Sc3Ir2Zn (space group P4/mmm, #123) by PET-OMat-S (machine-learned potential) -> GH 53.18 GPa, VRH Young's modulus 139.3 GPa, elastic stiffness c11 161.2 GPa, elastic stiffness c12 121.9 GPa, elastic stiffness c13 86.77 GPa, elastic stiffness c33 184.5 GPa
BaVF6 (space group R-3, #148) by PBEsol -> length of lattice vector a 7.347 Å, unit-cell edge length c 7.084 Å, density ρ 4.548 g cm⁻³, nearest-neighbor distance averaged over all atoms 1.961 Å
FeIn4 (space group Im-3m, #229) by PBEsol+DMFT -> long-time d-shell moment in the paramagnet (maximum over sites) 1.067 Bohr magnetons, largest unscreened (instantaneous) d-shell local moment 1.965 Bohr magnetons, quasiparticle mass enhancement 1.872
MoCr4Mg (space group F-43m, #216) by r2SCAN -> formation energy per atom 0.4 eV per atom
CaCo2Sn2 (space group I4/mmm) by HISS+SOC -> theoretical energy gap 0.0 eV
cubic PuAl3, biaxially strained by +4.5% in the (001) plane, cell otherwise fixed by WC -> density of states within about 0.4 eV of the Fermi energy 1.192 states/eV per atom, largest single-site spin moment (m_max) 5.007 Bohr magnetons
NaAgSe (space group Cmme, #67) by WC (remark: doubtful: it includes the strain energy of another functional's geometry) -> formation energy per atom -0.5 eV per atom
C28H24N2O4Se4 (space group P-1) by BLYP+D3 (remark: doubtful: it includes the strain energy of another functional's geometry) -> formation energy per atom -0.1 eV per atom
PdCo3GeSi3 (space group R3, #146) by r2SCAN -> density of states within about 0.2 eV of the Fermi energy 0.424 states/eV per atom
Pb2MgZnS4 (space group Pmmm, #47), at the lattice parameters of Pb2MgZnSe4 by r2SCAN+rVV10 -> density of states within about 0.2 eV of the Fermi energy 0.101 states/eV per atom
wurtzite-stannite copper cadmium germanium sulfide by PBEsol -> atomic volume 19 Å³ per atom [experimental value: volume = 19.85 Å³/atom (diffraction)]
TaNi (space group Pm-3m, #221) by LDA -> density of states within about 0.2 eV of the Fermi energy 1.256 states/eV per atom
W4C3 (space group R-3m) by r2SCAN+SOC -> density of states within about 0.2 eV of the Fermi energy 0.463 states/eV per atom
VRhCoIr (space group Pmmm, #47), biaxially strained by -1.6% in the (001) plane by r2SCAN -> length of lattice vector a 3.549 Å, b lattice parameter 3.682 Å, unit-cell edge length c 3.816 Å, density ρ 13.49 g cm⁻³, nearest-neighbor distance averaged over all atoms 2.557 Å, shortest center-to-vertex distance in the Co coordination polyhedron 2.557 Å
fcc xenon by sX-LDA -> theoretical direct gap Eg,dir 6.758 eV, directionally averaged hole effective mass (harmonic mean) 1.552 m₀ [experimental value: band gap = 9.33 eV (limit of the j=3/2 exciton series)]
C5H3At2N (space group Fmm2, #42), at the lattice parameters of C5H3I2N by DD-PBE0 -> theoretical direct gap Eg,dir 4.502 eV
SrCa2YTe4 (space group P2/m, #10) by MACE-MPA-0 (machine-learned potential) -> atomic volume 33 Å³ per atom
C34H42N6NiS4 (space group P-1, #2) by r2SCAN+D3(BJ) (remark: doubtful: two programs disagree under rVV10) -> length of lattice vector a 7.133 Å
CoAu2AgIn2 (space group R3m, #160), at the lattice parameters of PdAu2AgIn2 by r2SCAN+rVV10 -> magnetization M 0.3 μB per atom
Pb2Mg6Se4Te3S (space group Fmm2, #42) by MS0 -> theoretical direct gap Eg,dir 1.663 eV
In2AlAs3 (space group I4/mmm, #139) by HSE06 (remark: without LO-TO splitting) -> highest optical phonon frequency at Γ 233 1/cm
InGa2Al4P7 (space group Imm2, #44) by HSE06 -> theoretical direct gap Eg,dir 2.171 eV
PbHg2BeTe4 (space group R3m, #160) by PBEsol -> atomic volume 34 Å³ per atom
4H-zinc sulfide by HSE06 (remark: doubtful: the cell may not be fully relaxed) -> length of lattice vector a 3.825 Å, unit-cell edge length c 12.51 Å, density ρ 4.082 g cm⁻³, nearest-neighbor distance averaged over all atoms 2.343 Å, shortest center-to-vertex distance in the S coordination polyhedron 2.342 Å, longest S bond length in the first coordination shell 2.348 Å [experimental value: a = 3.82, c = 12.48 Å (4H); ZnS (phase not stated): density = 4 g/cm³]